PET-MAD-S 1.6 (machine-learned potential) predicts that NaLaZnCd3P4 (Pm) has a volume per atom of 22.3 Å³/atom.
PET-MAD-S 1.6+D3(BJ) (machine-learned potential) gives monoclinic Sb4Se3Te2S (#8) a volume per atom of 28.6 Å³/atom.
PBE gives monoclinic In2GaAl2PAs4 (#8) a volume per atom of 25.2 Å³/atom.
bond-order (force field) gives zinc-blende cadmium selenide (#216) a volume per atom of 27.6 Å³/atom. As measured, CdSe (P63mc) has a volume of 28.05 Å³/atom (diffraction).
PBE+D3(BJ) gives trigonal gallium aluminum indium nitride (Ga3Al2InN6) (#157) a volume per atom of 11.7 Å³/atom.
PBEsol gives monoclinic Au2Ag5PdIn2 intermetallic (#6) a volume per atom of 17.5 Å³/atom.
MACE-MPA-0 (machine-learned potential) gives rhombohedral potassium sodium palladium oxide (KNaPd4O6) (#160) a volume per atom of 16.6 Å³/atom.
PBE predicts that CdHg5S6 (Pm) has a volume per atom of 26.7 Å³/atom.